DFT results

compound, symmetry, system, lab value, method, remark, result
tantalum cobalt silicide (Ta₄CoSi), No. 97, -, -, TM, -, density of states within about 0.4 eV of the Fermi level 0.836 states/eV per atom; energy of mixing from Ta2Si and Ta2Co in the I4/mcm structure -33.01 meV/atom
BeZn₂SSe₂, No. 44, -, -, DFT-PBEsol, -, volume 19.5 Å³ per atom
chromium germanide (Cr₇Ge), No. 200, +1% biaxial strain in the (001) plane, -, DFT-r2SCAN, -, volume 11.8 Å³ per atom
Rb₃BAs₂, No. 15, -, volume = 34.62 Å³/atom (diffraction), PET-MAD-S 1.6 (machine-learned potential), -, volume 34.7 Å³ per atom
silver zinc gallium oxide (AgZn₂GaO₄), No. 121, -, -, PBEsol+SOC, -, density of states within about 0.2 eV of the Fermi level 0.203 states/eV per atom
wurtzite CdSe, -, -0.5% biaxial strain in the (11-20) plane, unstrained CdSe (P63mc): band gap = 1.7 eV (300 K), DFT-HSE06, -, theoretical smallest direct gap 1.576 eV
beryllium mercury telluride (BeHg₄Te₅), No. 82, -, -, r2SCANh, -, volume 32.0 Å³ per atom
Au₂ZnIn₂Se₄S, No. 8, -, -, DFT-r2SCAN, doubtful: this method may have relaxed the cell to another structure than the given one; without LO-TO splitting, highest zone-center phonon frequency 314 cm⁻¹
ordered Mg₀.₅Zn₀.₅O, No. 115, -1% biaxial strain in the (001) plane, "Mg0.5Zn0.5O (alloy): band gap = 4.5 eV (film, metastable solid solution)", DFT-HSE06, -, theoretical band gap 3.43 eV
I₂Br, No. 5, "+3% uniaxial strain along [010], other dimensions held", -, vdW-DF-C09, -, theoretical band gap 0.86 eV
Mo-Pd compound MoPd₃, No. 166, -, -, DFT-PBEsol, -, density of states within about 0.2 eV of the Fermi level 0.999 states/eV per atom; mean Fermi velocity 4.019 10⁵ m/s
Ni-In-Sn compound NiInSn, No. 46, on the lattice of AgInSn, -, DFT (LDA), -, density of states within about 0.2 eV of the Fermi level 0.734 states/eV per atom
K-Rb-Sr-Bi compound KRb₃Sr₄Bi₄, No. 107, -, -, DFT-HSE06, -, lattice constant a 8.104 Å; lattice constant c 17.46 Å; density 4.292 g/cm³; mean distance to the nearest neighbour 3.480 Å; shortest distance from Sr to its first shell of neighbours 3.377 Å; longest distance from Sr to its first shell of neighbours 3.399 Å
Na₃PSe₄, No. 31, on the lattice of Ag3PSe4, -, DFT-PBEsol, -, lowest optical phonon at the zone centre (negative if imaginary) 13.36 cm⁻¹
Rb2PbSe2O8, R-3m, -, -, HSE06+BSE, -, binding energy of the lowest direct exciton 1.551 eV; energy of the lowest bright exciton 4.091 eV; refractive index at 589 nm with excitons 1.923
Ta₄SbC₂As, No. 187, -, -, DFT-r2SCAN, -, density of states within about 0.2 eV of the Fermi level 0.389 states/eV per atom
ordered Sn₀.₃₇₅Si₀.₆₂₅, No. 121, -, -, DFT (LDA), doubtful: it includes the strain energy of another functional's geometry, formation energy 0.12 eV per atom
GeZr₂C₃, No. 156, -, -, DFT-r2SCAN, -, density 5.358 g/cm³; mean distance to the nearest neighbour 2.098 Å; lattice constant a 3.474 Å; lattice constant c 17.26 Å; mean distance from the Zr site to its 4 nearest neighbours 2.173 Å
Cu-In compound Cu₅In, No. 189, -, -, DFT-PBEsol, -, "resistivity times mean free path, ρλ (along c) 7.217 10⁻¹⁶ Ω m²"
MAX-phase Ti₂AlN, -, +2% uniaxial strain along [1-100], -, DFT-r2SCAN, without LO-TO splitting, highest zone-center phonon frequency 602 cm⁻¹
KRbMg2Ag2Te4, C222, -, -, TASK, -, mean electron effective mass 0.26 electron masses
magnesium carbide (Mg₂C₃), No. 58, -, -, DFT-HSE06, -, volume 12.5 Å³ per atom
Hf-In-Al compound Hf₃In₂Al, No. 123, -, -, r2SCAN+SOC, -, volume 20.4 Å³ per atom
SrCu2Cd, R-3m, -, -, DFT-PBEsol, -, "resistivity times mean free path, ρλ (mean over directions) 12.33 10⁻¹⁶ Ω m²; resistivity times mean free path, ρλ (in the basal plane) 9.991 10⁻¹⁶ Ω m²; Poisson's ratio (Hill average) 0.324; longitudinal speed of sound in a polycrystal 3.542 km/s; transverse speed of sound in a polycrystal 1.806 km/s; elastic Debye temperature 214.9 K"